In the lab, InP (zinc blende, F-43m) at ambient pressure shows a highest zone-centre phonon of 305 cm⁻¹ (single crystal, 300 K, Raman scattering). DFT-LDA predicts that zinc-blende InP (F-43m) (at 2 GPa) (remark: without LO-TO splitting) has a highest zone-center phonon frequency of 313 cm-1.

DFT (PBEsol) predicts that ordered Na0.75Li0.25H (Pm-3m) has a density of 1.331 g/cm³, a mean distance to the nearest neighbour of 2.318 Å, a lattice constant a of 4.637 Å, a mean distance from Li to its 6 nearest neighbours of 2.318 Å and a mean distance from Na to its 6 nearest neighbours of 2.318 Å.

r2SCAN meta-GGA predicts that GaAl2PAs2 (Cm) has a hole mass (harmonic mean over directions) of 0.255 m_e.

r²SCAN+SOC predicts that CaC2-type lanthanum dicarbide (+1.2% equibiaxial strain in (001)) has a density of states within about 0.2 eV of the Fermi level of 0.333 states/eV per atom, a mean Fermi velocity of 7.396 10⁵ m/s, an energy relative to the unstrained cell of 3.172 meV/atom and a mean in-plane stress, positive in tension of 2.407 GPa.